PtN2 (Pa-3), -1.5% biaxial strain in the (111) plane
functional: DFT-r2SCAN
atomic volume: 9.2 Å³ per atom

Ru2CoPt4Ti (P4/mmm, No. 123)
functional: DFT-r2SCAN
remark: not the ground state
atomic volume: 14.4 Å³ per atom

BaZnO2 (P4/nmm)
functional: rigid-ion Morse (force field)
atomic volume: 14.8 Å³ per atom
expt.: BaZnO2 (P3121): volume 16.84 Å³/atom (diffraction)

CaGe2S3 (I4/mmm, No. 139)
functional: DFT (LDA)
atomic volume: 19.7 Å³ per atom

Rh5Cu2 (Immm, No. 71), [001] axis strained uniaxially by +2.4%
functional: DFT-PBEsol
atomic volume: 13.1 Å³ per atom

CoAu3 (Pm-3m, No. 221)
functional: DFT-r2SCAN
remark: not the ground state
atomic volume: 16.4 Å³ per atom

NbMoSiC3 (P3m1, No. 156), ordered P3m1 structure with 36% unlike-atom pairs
functional: DFT-r2SCAN
atomic volume: 12.5 Å³ per atom

rock-salt tantalum monocarbide
functional: MACE-MPA-0 (machine-learned potential)
atomic volume: 11.2 Å³ per atom
expt.: volume 11.04 Å³/atom (diffraction)

MgSnS2 (P4/nmm, No. 129)
functional: PET-OMAD-S (machine-learned potential)
remark: doubtful: it relaxed to a cell whose proportions differ from the given one's by over 8%
atomic volume: 21.0 Å³ per atom

TaRh (P4/nmm)
functional: DFT-PBEsol
atomic volume: 15.8 Å³ per atom

Zr2InN (P6_3/mmc, No. 194), [0001] axis strained uniaxially by +0.5%
functional: CHGNet 0.3.0 (machine-learned potential)
atomic volume: 18.0 Å³ per atom

CdHgSeTe (Pmm2, No. 25), +1% (010) biaxial strain
functional: DFT-r2SCAN
atomic volume: 32.6 Å³ per atom

carbon dioxide (Pbcn, No. 60), -2.25% (100) biaxial strain
functional: PET-MAD-S 1.6+D3(BJ) (machine-learned potential)
atomic volume: 14.1 Å³ per atom
expt.: unstrained CO2 (Pa-3): volume 14.82 Å³/atom (150 K, diffraction)

xenon (P6_3/mmc, No. 194), at 4 GPa
functional: rVV10
atomic volume: 41.3 Å³ per atom

silicon dioxide (P2_1, No. 4)
functional: DFT-PBEsol
atomic volume: 15.4 Å³ per atom
expt.: SiO2 (P3221): volume 12.54 Å³/atom (diffraction)

In4Cd3 (R-3m)
functional: DFT-r2SCAN
atomic volume: 25.3 Å³ per atom